{"compound": "ordered Ge₀.₂Si₀.₈C", "space_group": "Cm", "method": "GFN1-xTB (tight binding)", "polycrystalline longitudinal sound velocity [km/s]": 10.24, "aggregate shear-wave velocity VS [km/s]": 6.089, "θD^el [K]": 890.2}
{"compound": "Sc₄Bi₃Se", "space_group": "Pm3̄m", "system": "Immm configuration, 50% heteroatomic pairs", "method": "GGA-PBEsol", "polycrystalline longitudinal sound velocity [km/s]": 3.999, "aggregate shear-wave velocity VS [km/s]": 2.241, "θD^el [K]": 254.7}
{"compound": "In3AlP2Sb2", "space_group": "Amm2", "method": "PET-MAD-S 1.6 (machine-learned potential)", "polycrystalline longitudinal sound velocity [km/s]": 4.273, "aggregate shear-wave velocity VS [km/s]": 2.312, "θD^el [K]": 251.2}
{"compound": "YAuCu₄", "space_group": "F4̄3m", "method": "GGA-PBEsol", "polycrystalline longitudinal sound velocity [km/s]": 4.340, "aggregate shear-wave velocity VS [km/s]": 2.056, "θD^el [K]": 283.1}
{"compound": "Y3SnN", "space_group": "Pm-3m", "method": "SevenNet-l3i5 (machine-learned potential)", "polycrystalline longitudinal sound velocity [km/s]": 4.813, "aggregate shear-wave velocity VS [km/s]": 2.619, "θD^el [K]": 310.4}
{"compound": "Rb₂LiPF₆", "space_group": "Fm3̄m", "method": "PET-MAD-S 1.6+D3(BJ) (machine-learned potential)", "polycrystalline longitudinal sound velocity [km/s]": 4.564, "aggregate shear-wave velocity VS [km/s]": 2.507, "θD^el [K]": 346.6}
{"compound": "VCoGe", "space_group": "F4̄3m", "method": "r2SCAN meta-GGA", "polycrystalline longitudinal sound velocity [km/s]": 6.639, "aggregate shear-wave velocity VS [km/s]": 3.674, "θD^el [K]": 510.1}
{"compound": "Cr4RhPt", "space_group": "F-43m", "method": "PET-OMat-S (machine-learned potential)", "polycrystalline longitudinal sound velocity [km/s]": 5.705, "aggregate shear-wave velocity VS [km/s]": 3.008, "θD^el [K]": 430.7}
{"compound": "PbMn₂F₆", "space_group": "P3̄1m", "method": "GGA-PBEsol", "polycrystalline longitudinal sound velocity [km/s]": 4.267, "aggregate shear-wave velocity VS [km/s]": 1.979, "θD^el [K]": 267.2}
{"compound": "Ni₇Hg", "space_group": "Fm3̄m", "method": "r2SCAN meta-GGA", "remark": "doubtful", "polycrystalline longitudinal sound velocity [km/s]": 5.251, "aggregate shear-wave velocity VS [km/s]": 2.732, "θD^el [K]": 399.9}
{"compound": "MgCuAgI₄", "space_group": "Aem2", "method": "GFN1-xTB (tight binding)", "polycrystalline longitudinal sound velocity [km/s]": 2.362, "aggregate shear-wave velocity VS [km/s]": 1.312, "θD^el [K]": 133.3}
{"compound": "AlTi₄W₅", "space_group": "P4/mmm", "method": "GGA-PBEsol", "remark": "doubtful", "polycrystalline longitudinal sound velocity [km/s]": 4.768, "aggregate shear-wave velocity VS [km/s]": 2.113, "θD^el [K]": 285.3}
{"compound": "Cu", "method": "SevenNet-l3i5 (machine-learned potential)", "polycrystalline longitudinal sound velocity [km/s]": 4.833, "aggregate shear-wave velocity VS [km/s]": 2.121, "θD^el [K]": 313.2, "measured": "longitudinal speed of sound = 4759 m/s (annealed), transverse speed of sound = 2325 m/s (293 K), Debye temperature = 315 K (fcc, mean value)"}
{"compound": "MnFeCo₃Ni₃", "space_group": "C2/m", "method": "GGA-PBEsol", "polycrystalline longitudinal sound velocity [km/s]": 6.153, "aggregate shear-wave velocity VS [km/s]": 3.444, "θD^el [K]": 519.9}
{"compound": "Sr₂IrO₄", "space_group": "I4/mmm", "method": "r2SCAN meta-GGA", "polycrystalline longitudinal sound velocity [km/s]": 5.689, "aggregate shear-wave velocity VS [km/s]": 3.035, "θD^el [K]": 420.5}
{"compound": "CrGaF₆", "space_group": "R3̄", "method": "GGA-PBEsol", "polycrystalline longitudinal sound velocity [km/s]": 4.828, "aggregate shear-wave velocity VS [km/s]": 3.230, "θD^el [K]": 463.2}
{"compound": "CoPtNi2Al4", "space_group": "P4mm", "method": "r2SCAN meta-GGA", "polycrystalline longitudinal sound velocity [km/s]": 5.906, "aggregate shear-wave velocity VS [km/s]": 3.026, "θD^el [K]": 436.7}
{"compound": "AgCuAuI₂Br₂", "space_group": "Aem2", "method": "GFN1-xTB (tight binding)", "remark": "doubtful: it relaxed to a cell whose proportions differ from the given one's by over 8%", "polycrystalline longitudinal sound velocity [km/s]": 2.107, "aggregate shear-wave velocity VS [km/s]": 1.067, "θD^el [K]": 112.4}
{"compound": "LiVRuSi", "space_group": "F4̄3m", "system": "lattice fixed to that of LiTaRuSi", "method": "PET-OMat-S (machine-learned potential)", "polycrystalline longitudinal sound velocity [km/s]": 6.007, "aggregate shear-wave velocity VS [km/s]": 3.482, "θD^el [K]": 479.9}
{"compound": "NaIn3", "space_group": "Pm-3m", "method": "SevenNet-l3i5 (machine-learned potential)", "polycrystalline longitudinal sound velocity [km/s]": 2.219, "aggregate shear-wave velocity VS [km/s]": 0.757, "θD^el [K]": 86.07}
{"compound": "antifluorite Mg₂Sn", "space_group": "Fm3̄m", "method": "PET-OMat-S (machine-learned potential)", "polycrystalline longitudinal sound velocity [km/s]": 4.203, "aggregate shear-wave velocity VS [km/s]": 2.289, "θD^el [K]": 255.8, "measured": "Debye temperature = 340 K (from elastic constants, from measured elastic constants)"}
{"compound": "MoMnFeZn", "space_group": "F4̄3m", "system": "lattice fixed to that of MoMnFeAl", "method": "PET-OMat-S (machine-learned potential)", "polycrystalline longitudinal sound velocity [km/s]": 5.912, "aggregate shear-wave velocity VS [km/s]": 3.009, "θD^el [K]": 432.5}
{"compound": "KSnTa2O6", "space_group": "Fm-3m", "method": "MACE-MPA-0 (machine-learned potential)", "polycrystalline longitudinal sound velocity [km/s]": 6.008, "aggregate shear-wave velocity VS [km/s]": 3.214, "θD^el [K]": 451.8}
{"compound": "MnPtCoGe", "space_group": "F4̄3m", "method": "HSE06 hybrid DFT", "remark": "doubtful: the cell is unstable against strain in DFT", "polycrystalline longitudinal sound velocity [km/s]": 4.582, "aggregate shear-wave velocity VS [km/s]": 2.341, "θD^el [K]": 324.2}